Zr3O (P6322), Re substituting for Zr, 1 in 18 by HSE06 => density of states within about 0.4 eV of the Fermi energy 0.450 states/eV per atom
Ni₃Al₂ (Fdd2), (100)-oriented surface, 4.2 Å thin film by r2SCAN+rVV10 => work function Φ 4.79 eV
Rh₈Pt, (110) surface slab, parent-cubic {100} orientation, with a thickness of about 11 Å by HSE06 => computed bandgap 0.00 eV
ordered In₀.₅Ga₀.₅S (I4/mcm), substitutional Si impurity at the Ga site, sublattice concentration 1/8 by PET-OMat-S (machine-learned potential) => substitutional energy 0.30 eV
ZrNbAlC (P6̄m2), (112̄0)-oriented surface, 4.8 Å thin film by r2SCAN+rVV10 => E_surf 2.51 J m-2
CrFe₅Pd₂ (I4/mmm) by vdW-DF2 (remark: doubtful) => magnetic moment 0.86 Bohr magnetons per atom
BaVSn₂F₈ (P1̄), (010)-oriented surface, 11.0 Å thin film by r2SCAN => largest atomic spin magnetic moment 2.336 μB
Sr₃RhIn₃Sn₂ (P6̄2m) by SevenNet-l3i5 (machine-learned potential) (remark: without LO-TO splitting) => maximum zone-center phonon frequency (no LO-TO splitting) 114 cm⁻¹
Sr₂FeTaO₆, (010) surface slab, ~11 Å thick, outermost O replaced by S by r2SCAN => computed bandgap 0.43 eV
CrNi5 (Amm2) by MACE-MPA-0 (machine-learned potential) => formation enthalpy 0.03 eV atom⁻¹
CsSrBiBr₆ (P312), (112̄0)-oriented surface, 7.6 Å thin film by PBEsol => mean nearest-neighbor separation 2.934 Å, extent of the slab's atomic coordinates along the surface normal 7.119 Å, shortest interatomic distance d_min 2.691 Å
Sr5PbTe6 (P-31m) by N12 => longitudinal wave speed cL in a polycrystal 3.324 km/s, S-wave velocity of the polycrystalline material 1.881 km/s, Debye temperature (elastic) 187.4 K
Ti₄GaSiC₂ (P6̄m2) by MN15-L => density of states within about 0.4 eV of the Fermi energy 0.338 states/eV per atom
YTaGe (P4/nmm), substitutional Ga impurity at the Ge site, sublattice concentration 1/8 by r2SCAN+SOC => substitutional energy 0.73 eV
CsTlO2 (R-3m), (11-20) surface, 3.5 Å film by r2SCAN => conduction band minimum below the vacuum level 2.24 eV
Sr₂MgBi₂ (Cmc2₁), (110)-oriented surface, 18.8 Å thin film by PBEsol => conduction band minimum below the vacuum level 2.59 eV
Ga4BP5 (R3m), (11-20) surface, 3.7 Å film by HSE06 => computed bandgap 2.43 eV
orthorhombic perovskite lanthanum gallate, substitutional S impurity at the O site (site 2 of 2), sublattice concentration 1/24 by HSE06 => computed largest energy gap near the Fermi level 4.535 eV, computed highest occupied to lowest unoccupied eigenvalue gap 4.535 eV [experiment: undoped LaGaO3 (Pnma): band gap = 4.4 eV]
Y₂Pt₄InGa (P3̄m1) by LDA => computed bandgap 0.00 eV
ordered In₀.₈Al₀.₂As (I4̄) by MACE-MPA-0+D3(BJ) (machine-learned potential) => average volume per atom 27.4 Å³/atom
CaBi₂SnO₆ (R3), neutral O monovacancy (3-fold site), 40 atoms per supercell, pure elements as reference by PBEsol => formation enthalpy 3.72 eV
Ruddlesden–Popper Sr₃V₂O₇ (I4/mmm) by HSE06 => computed bandgap 0.00 eV
ordered Ta₀.₂₅Nb₀.₇₅N (Imm2), substitutional Bi impurity at the Nb site (site 1 of 2), with 16.7% bismuth by r2SCAN => lattice parameter a 2.993 Å, unit-cell parameter b 11.74 Å, unit-cell parameter c 5.190 Å, mean dopant–neighbour distance over the 6 closest atoms 2.428 Å, change in average atomic volume 5.000 %
Y₂Ni₄CuP₃ (P4̄m2) by HSE12s => density of states within about 0.4 eV of the Fermi energy 0.308 states/eV per atom
beta-Nb2C (P-31m), As substituting for Nb, 1 in 18 by HISS => density of states within about 0.4 eV of the Fermi energy 0.307 states/eV per atom
Li₆Be₃Si₂Ge (Imm2) by HSE06 => formation enthalpy -0.21 eV atom⁻¹
beta-mercury sulfide, substitutional Bi impurity at the S site, sublattice concentration 1/16 by PBEsol => substitutional energy 1.74 eV
TiTa₂Ru₆Al₃ (P3̄m1), substitutional W impurity at the Ta site, with 25% tungsten by r2SCAN+SOC => density of states within about 0.4 eV of the Fermi energy 0.333 states/eV per atom
α-molybdenum trioxide, substitutional vanadium impurity at the Mo site, with 12.5% vanadium by HISS (remark: doubtful) => computed largest energy gap near the Fermi level 1.018 eV, net spin magnetization integrated over the cell 1 μB, largest atomic spin magnetic moment 0.732 μB [experiment: undoped MoO3 (orthorhombic alpha-MoO3, Pnma): band gap = 3.2 eV]
SrScSn (P4/nmm), (100) surface, 4.8 Å film by r2SCAN => mean nearest-neighbor separation 3.037 Å, extent of the slab's atomic coordinates along the surface normal 2.833 Å, shortest interatomic distance d_min 2.885 Å
GeSi₅ (Amm2), substitutional C impurity at the Ge site, sublattice concentration 1/12 by r2SCAN => lattice parameter a 6.343 Å, unit-cell parameter b 3.837 Å, unit-cell parameter c 19.90 Å, mean dopant–neighbour distance over the 4 closest atoms 2.030 Å, change in average atomic volume -1.750 %
ZrNbMn2 (Fm-3m), (110) surface, 8.7 Å film by HSE06 => magnetic moment 1.30 Bohr magnetons per atom